First-principles data

a PdLaGe₂(001) slab (No. 63) (6.6 Å film) was studied in HISS, where its N(E) within ~0.2 eV of E_F equals 0.598 states/eV per atom.
Within HISS, a bismuth-on-scandium substitution in CoScBN (No. 129) (1 in 8) is found to have a N(E) within ~0.4 eV of E_F of 0.101 states/eV per atom.
Within DFT-PBEsol, LiCa4Sc3 (Cmmm) is found to have a volumetric mass density of 2.068 g/cm^3, an average nearest-neighbor distance ⟨d_NN⟩ of 3.344 Å, an a-axis lattice constant of 7.987 Å, a b-axis lattice constant of 11.06 Å, a cell parameter along the c axis of 5.491 Å and an average distance from Ca to its 8 nearest neighbors of 3.407 Å.
Within DFT-PBEsol, a neutral Ti vacancy in TiNi2Ga (P4/mmm) (32-atom cell, from the pure elements) is found to have a defect formation enthalpy ΔH_f of 2.58 eV.
Pd₆MnMg (No. 107) was studied in v2-sregTM, where its magnetic moment per atom equals 0.62 μB per atom.
BiAg₆AsO₈ (No. 146) was studied in WC (remark: doubtful: it includes the strain energy of another functional's geometry), where its enthalpy of formation equals -0.42 eV per atom.
A zinc-on-magnesium substitution (next to 1 Ca and 11 Mg) in Mg₈Ca (No. 139) (1 in 24) was studied in optPBE-vdW, where its substitution energy equals -0.13 eV.
Within HSE06+D3, Zr₂I₄BrCl (No. 6) is found to have a volumetric mass density of 4.339 g/cm^3, an average nearest-neighbor distance ⟨d_NN⟩ of 2.737 Å, an average distance from Cl to its 2 nearest neighbors of 2.525 Å and an average distance from Br to its 2 nearest neighbors of 2.668 Å.
Within MS-B86bl, a neutral scandium vacancy (6-fold site) in Sc₃GeN₂ (No. 194) (36-atom cell, from the pure elements) (remark: doubtful: it includes the strain energy of another functional's geometry) is found to have a defect formation enthalpy ΔH_f of 4.44 eV.
Within DFT (r2SCAN), a vanadium-on-zinc substitution in ZnHg₃Te₄ (No. 160) (1 in 4) is found to have a substitution energy of 0.69 eV.
Within DFT-PBEsol, the (100) surface of Ag2GeS2Te (Imm2) (6.2 Å film) is found to have an ionization potential (IP) of 5.21 eV.
Within DFT-PBEsol, Al substituting for In in Sc10In3Te3 (P-62m) (1 in 6) is found to have a substitution energy of 0.20 eV.
Ag₄Au₅Pt (No. 123) was studied in EAM (force field), where its volume equals 16.6 Å³/atom.
an InBi₃Te₆(110) slab (No. 36) (9.6 Å film) was studied in revTPSS, where its ionization potential (IP) equals 5.47 eV.
LuOBr (R-3m) was studied in rVV10, where its volume equals 20.2 Å³/atom. Experimentally, LuOBr (P4/nmm) has a volume of 19.73 Å³/atom (293 K, diffraction).
Within DFT-PBEsol, the (10-11) surface of Pd2AuBi4 (R-3m) (7.8 Å film) is found to have an electron work function of 4.16 eV.
Within hybrid DFT (HSE06), a neutral zinc vacancy (12-fold site) in Zn₂Sc (No. 194) (36-atom cell) is found to have a N(E) within ~0.4 eV of E_F of 0.571 states/eV per atom.
Within DFT-PBEsol, an antimony-on-silicon substitution in Sc₄SiTe₃ (No. 139) (1 in 4) is found to have a N(E) within ~0.4 eV of E_F of 0.486 states/eV per atom.
an Y₂Ge₅(100) slab (No. 59) (9.7 Å film) was studied in PET-OMat-S (machine-learned potential), where its surface formation energy equals 0.96 J/m2.
Zr₃PbO₇ (No. 11) was studied in SevenNet-l3i5+D3(BJ) (machine-learned potential), where its enthalpy of formation equals -2.94 eV per atom.
Within DFT (LDA), CrTiC (No. 160) is found to have a N(E) within ~0.2 eV of E_F of 0.872 states/eV per atom and a mean Fermi velocity ⟨v_F⟩ of 2.295 10⁵ m/s.
A thin (101̄0)-oriented layer of Mn₂Ge (about 14 Å thick) was studied in HSEsol, where its magnetic moment per atom equals 2.35 μB per atom.
a CaAl2Si2-type Mg₂BaAs₂(112̄0) slab (8.9 Å film) was studied in hybrid DFT (HSE06), where its calculated minimum direct band gap equals 1.902 eV.
Within PET-OMat-S (machine-learned potential), C54 TiSi₂ is found to have an enthalpy of formation of -0.55 eV per atom. In the lab, it shows a formation enthalpy of -171 kJ/mol, or -0.591 eV/atom (solute-solvent drop calorimetry).
Within hybrid DFT (HSE06), In substituting for Ga (site 3 of 4) in Ga6PSb5 (Pmm2) (1 in 24) is found to have a substitution energy of 0.27 eV.
Within r2SCAN+D4, a neutral native oxygen interstitial in infinite-layer CuCaO₂ (32-atom cell) is found to have a N(E) within ~0.4 eV of E_F of 0.193 states/eV per atom.
AlInZr₂ (No. 47) was studied in PET-OMat-S (machine-learned potential), where its bulk elastic modulus equals 95 GPa.
Within hybrid DFT (HSE06), a gallium-on-manganese substitution in MnAgSe₂ (No. 160) (1 in 7) (remark: not the ground state; doubtful: it includes the strain energy of another functional's geometry) is found to have a substitution energy of 0.77 eV.
Within HSE12s, a neutral copper-on-gallium antisite defect in GaCuZr (No. 44) (24-atom cell) is found to have a N(E) within ~0.4 eV of E_F of 0.588 states/eV per atom.
Within HSE12, a zirconium-on-titanium substitution (site 2 of 2) in GaTi₃O (No. 63) (1 in 18) is found to have a N(E) within ~0.4 eV of E_F of 0.416 states/eV per atom.
A neutral Cu interstitial in Cs2Cu3HfF12 (R-3m) (36-atom cell) was studied in DFT (r2SCAN) (remark: not the ground state), where its maximum host-atom displacement equals 1.556 Å.
A neutral Se vacancy in a sheet of In2SeS (32-atom cell, from the pure elements) was studied in PET-OMat-S (machine-learned potential), where its defect formation enthalpy ΔH_f equals 2.12 eV.